Simulation summary

Compound	Space group	System	Theory	Remark	Result	observed
ordered Hg0.5Zn0.5S0.5Se0.5	R3m	-1.5% biaxial strain parallel to (0001)	DFT-LDA	-	atomic volume 22.7 A^3/atom	-
Hg3Ni4Si	P4/mmm	at 9 GPa	r2SCAN meta-GGA	-	electronic DOS in a window of about ±0.2 eV centered on the Fermi energy 0.419 states/eV per atom	-
NiZrGeAs	P4/nmm	-	r2SCAN meta-GGA	-	atomic volume 16.1 A^3/atom	-
HgMg2Zn2SeTe4	Cm	+1% biaxial strain in the (010) plane	GGA-PBEsol	doubtful: the gap is so narrow that the bands may be inverted	electron effective mass m* 0.06 m0	-
LuBiO4	P2_1/c	uniaxial [001] strain of +0.5%	HSE06 hybrid DFT	-	calculated Eg (direct) 2.420 eV	-
NbTiSe4	Cmmm	-	r2SCAN meta-GGA	-	ρ 5.461 g/cm3; average distance from each atom to its closest neighbor 2.518 Å; length of lattice vector a 8.806 Å; b-axis lattice constant 8.936 Å; lattice parameter c 3.529 Å; mean distance between the niobium site and the 6 closest atoms 2.577 Å	-
Mg3HgN2O	P4/mmm	-	HSE06 hybrid DFT	doubtful	hole effective mass mh* harmonically averaged over directions 1.134 m0	-
FePtF6	R-3	-	HSE06 hybrid DFT	-	maximum atom-resolved spin moment 4.175 μ_B	-
WC-type ZrTe	-	uniaxial [11-20] strain of -1.2%	r2SCAN meta-GGA	-	atomic volume 24.1 A^3/atom	unstrained ZrTe (P-6m2): volume 23.68 Å³/atom (diffraction)
InAl4AsSb4	Imm2	-	PET-OMAD-S (machine-learned potential)	-	G_Hill 27.05 GPa; aggregate Young's modulus Y (VRH) 68.90 GPa; VRH Poisson's ratio 0.274; empirically estimated Vickers hardness 4.084 GPa; longitudinal sound speed in the polycrystalline material 4.380 km s⁻¹; polycrystalline transverse sound velocity 2.445 km s⁻¹	-
ZnSnO3	Amm2	-	HSE06 hybrid DFT	doubtful	hole effective mass mh* harmonically averaged over directions 1.450 m0	-
Cs2Rb2KCuSb2	R-3m	-	MACE-MPA-0 (machine-learned potential)	-	single-crystal elastic constant C44 3.41 GPa; VRH Poisson's ratio 0.350; longitudinal sound speed in the polycrystalline material 2.248 km s⁻¹; polycrystalline transverse sound velocity 1.080 km s⁻¹; θD^el 104.3 K	-
Al2TeS4	C2/m	-	rev-vdW-DF2	-	hole effective mass mh* harmonically averaged over directions 0.836 m0	-
LiBiO2	P2_1/m	-	rev-vdW-DF2	-	enthalpy of formation -1.63 eV per atom	-
C10H4N4S4	P2_1/c	at 6 GPa	v2-sregTM	-	calculated bandgap 1.45 eV	C10H4N4S4 (P21/c) at ambient pressure: optical gap 2.61 eV (powder, diffuse reflectance)
AuPbBi	P3m1	+2% equibiaxial strain in (0001), other strain components zero	HSE06 hybrid DFT	-	electronic DOS in a window of about ±0.2 eV centered on the Fermi energy 0.329 states/eV per atom; mean Fermi velocity ⟨vF⟩ 8.964 10⁵ m/s	-
CoNi3	P-6m2	-	HSE06 hybrid DFT	-	calculated bandgap 0.00 eV	-
Fe4IrNiGe2	P-4m2	-	MACE-MPA-0 (machine-learned potential)	doubtful: it relaxed to a cell whose proportions differ from the given one's by over 8%	lowest zone-center optical phonon frequency (negative if imaginary) 66.03 cm⁻¹	-
ordered In0.1Ga0.1Al0.8As0.4P0.6	Pm	+1.5% equibiaxial strain in (001), other strain components zero	GGA-PBEsol	doubtful	electron effective mass m* 0.34 m0	-
thortveitite-type Sc2Si2O7	-	at 5 GPa	r2SCAN meta-GGA	-	electron effective mass m* 1.90 m0	-
Ge3Si4C3	R3m	at 6 GPa	r2SCAN meta-GGA	-	electronic DOS in a window of about ±0.2 eV centered on the Fermi energy 0.143 states/eV per atom	-
Cd2Y3	P4/mmm	at 6 GPa	HSE06 hybrid DFT	-	electronic DOS in a window of about ±0.2 eV centered on the Fermi energy 0.658 states/eV per atom	-
YAgAl	P-6m2	-	GGA-PBEsol	-	electronic DOS in a window of about ±0.2 eV centered on the Fermi energy 0.553 states/eV per atom; G_Hill 44.29 GPa; aggregate Young's modulus Y (VRH) 112.5 GPa; E − E(Imm2) 20.54 meV atom⁻¹; VRH Poisson's ratio 0.270; longitudinal sound speed in the polycrystalline material 4.872 km s⁻¹	-
Mg2GeO4	Fd-3m	at 10 GPa	WC	-	atomic volume 9.7 A^3/atom	Mg2GeO4 (Fd-3m) at ambient pressure: volume 10.01 Å³/atom (diffraction)
VMn2GaO6	R3	-1.6% biaxial strain in the (0001) plane	r2SCAN meta-GGA	-	strain along the (0001) plane normal 1.463 %	-
Hf8Si	I4/mmm	-	MACE-MPA-0 (machine-learned potential)	-	enthalpy of formation -0.09 eV per atom	-
CaGaNO	Pca21	-	MACE-MPA-0 (machine-learned potential)	-	atomic volume 14.4 A^3/atom	-
UV2	Fd-3m	uniaxial [001] strain of +1.5%	r2SCAN+SOC	-	atomic volume 16.1 A^3/atom	-
C6H16Al2Cl4N2	P-1	at 1.5 GPa	rev-vdW-DF2	-	hole effective mass mh* harmonically averaged over directions 2.445 m0	-
C6H10O6	C2	at 6 GPa	ωB97X	-	calculated bandgap 11.21 eV	-
SeO2	Pmc2_1	-1.5% biaxial strain parallel to (100)	HSE06+BSE	-	lowest direct exciton binding energy 1.149 eV; photon energy of the first optically allowed exciton resonance 4.330 eV; strong-absorption onset (α = 10 μm⁻¹) 4.157 eV; reflectance at 589 nm 13.33 %; 589 nm refractive index 2.150	unstrained SeO2 (P42/mbc): refractive index 1.76 (at 589 nm)
ZrNi2Al5	I4/mmm	-	PET-OMat-S (machine-learned potential)	-	atomic volume 14.7 A^3/atom	-